## SrMg2N2 in P-3m1, -1.2% biaxial strain parallel to (0001)
GGA-PBE results
energy difference ΔE with respect to the unstrained lattice: 2.901 meV per atom
half-trace of the in-plane stress tensor (compression negative): -2.612 GPa

## In3Cu5O4 in Pm
DFT-LDA results
density of electronic states g(E) within roughly 0.4 eV on either side of the Fermi level: 0.112 states/eV per atom

## SiO2 (silicon(IV) oxide) in I-42d
DFT-LDA results
lattice parameter along the a axis: 4.928 Å
cell parameter along the c axis: 7.284 Å
ρ: 2.256 g/cm³
measured: a = 5.07, c = 7.17 Å (β-cristobalite); SiO2 (phase not stated): density 2.65 g/cm³ (crystalline)

## RuCoNiSi6 in P3m1
GGA-PBE results
V/N: 13.8 Å3/atom

## ordered Sn0.5Ge0.5 in P3m1, +2% biaxial (0001) strain at constant perpendicular cell length
r²SCAN results
average nearest-neighbor distance: 2.632 Å
shortest bond length from Ge to its first coordination sphere: 2.508 Å
maximum distance from Ge to its first-shell neighbors: 2.689 Å

## Sn3MgO4 in P4mm
optB88-vdW+U results
calculated Eg (direct): 1.877 eV

## hexagonal nickel sulphide
rSCAN results
density of electronic states g(E) within roughly 0.2 eV on either side of the Fermi level: 0.655 states/eV per atom
mean Fermi speed: 3.329 10⁵ m/s

## ordered Ca0.5Sr0.5TiO3 in P4mm
SevenNet-l3i5 (machine-learned potential) results
V/N: 12.2 Å3/atom

## Mn3Sn in P63/mmc, ferromagnetic order
GGA-PBEsol results
density of electronic states g(E) within roughly 0.2 eV on either side of the Fermi level: 1.057 states/eV per atom
spin polarisation near the Fermi level: 23.44 %
largest on-site spin moment: 1.627 μB
measured: Mn3Sn (P63/mmc): ordered moment 3 μB (for Mn, by neutron diffraction)

## Zn5SSe4 in R3m, +1% biaxial strain in the (0001) plane
WC results
V/N: 22.0 Å3/atom

## Zr5SiN8 in R-3m
GGA-PBE results
V/N: 12.9 Å3/atom

## ordered HgSe0.25Te0.5S0.25 in Aem2
Stillinger-Weber (force field) results
V/N: 29.9 Å3/atom

## Sc6InN7 in Immm, -4.5% axial strain along [010] at fixed cross-section
AM05 results
remark: doubtful: the gap is so narrow that the bands may be crossed or inverted
calculated band-gap energy: 0.06 eV

## InGaO3 in Cm, +3% uniaxial strain along [001], other dimensions held
GGA-PBEsol results
remark: doubtful
hole effective mass (harmonic mean over directions): 2.449 mₑ

## TaMoS4 in P-6m2, -0.75% biaxial strain in the (0001) plane
PBEsol+SOC results
density of electronic states g(E) within roughly 0.2 eV on either side of the Fermi level: 0.369 states/eV per atom

## WMo2N3 in P63/mmc, at a pressure of 2.5 GPa
GGA-PBE results
calculated band-gap energy: 0.00 eV

## LiAuF6 in R-3
GGA-PBEsol results
remark: doubtful
lattice parameter along the a axis: 5.071 Å
measured: a = 4.995, c = 13.704 Å

## Re2HgGa in P4/mmm
GGA-PBE results
density of electronic states g(E) within roughly 0.2 eV on either side of the Fermi level: 0.930 states/eV per atom
mean Fermi speed: 4.502 10⁵ m/s

## LaMnFeGe2 in I-4m2, +3% uniaxial strain along [110]
GGA-PBE results
remark: doubtful
net magnetization: 0.39 μB/atom

## Sr2OCl2 in Cmmm, on the lattice of Sr2OBr2
WC results
hole effective mass (harmonic mean over directions): 2.086 mₑ

## SrTlMn2F7 in Imma
r²SCAN results
net magnetization: 0.00 μB/atom

## Bi2Te3 (dibismuth tritelluride), 2D slab, +2% uniaxial strain along the shortest lattice vector
GGA-PBEsol results
average nearest-neighbor distance: 3.078 Å
thickness d from the bottommost to the topmost atom: 7.446 Å
shortest bond length from Te to its first coordination sphere: 3.040 Å
maximum distance from Te to its first-shell neighbors: 3.236 Å
lateral strain ε_lat (in-plane): -0.529 %

## BaTi2O5 (BT2) in C2, -2.4% biaxial strain parallel to (100)
GGA-PBEsol results
conduction-band effective mass: 0.92 mₑ

## ZrPtS2Se2, sheet
GGA-PBEsol results
calculated Eg (direct): 0.870 eV

## Al6P5As in R3, constrained to the Ga6P5As lattice
GGA-PBE results
average nearest-neighbor distance: 2.389 Å
mean distance d_avg of the 4 nearest atoms from the Al site: 2.401 Å

## Ti6VC2N5 in R3m, +1.5% biaxial strain parallel to (0001)
LAK results
calculated band-gap energy: 0.00 eV

## Ni3TeO6 (trinickel tellurate) in R3, -1% biaxial strain parallel to (0001)
MACE-MPA-0 (machine-learned potential) results
energy difference ΔE with respect to the unstrained lattice: 2.343 meV per atom
half-trace of the in-plane stress tensor (compression negative): -3.525 GPa

## Pb3ZrSn2O9 in Cmmm
SevenNet-0 (machine-learned potential) results
remark: without LO-TO splitting
highest-frequency Γ mode without LO–TO splitting: 759 1/cm

## zinc-blende InP in F-43m
PBE0@PBE results
calculated band-gap energy: 2.14 eV
measured: band gap 1.41 eV (zincblende, 0 K)

## Cu9In2Sn in P-3m1
GGA-PBEsol results
V/N: 13.7 Å3/atom

## ScFe2Ge2 in Pbcm
GGA-PBE results
formation energy per atom: -0.46 eV atom⁻¹

## SrTi2Si2 in P4mm
PET-OMat-S (machine-learned potential) results
elastic stiffness coefficient c11: 80.66 GPa
elastic stiffness coefficient c12: 15.89 GPa
elastic stiffness coefficient c13: 30.58 GPa
elastic stiffness coefficient c33: 67.09 GPa
elastic stiffness coefficient c44: -6.96 GPa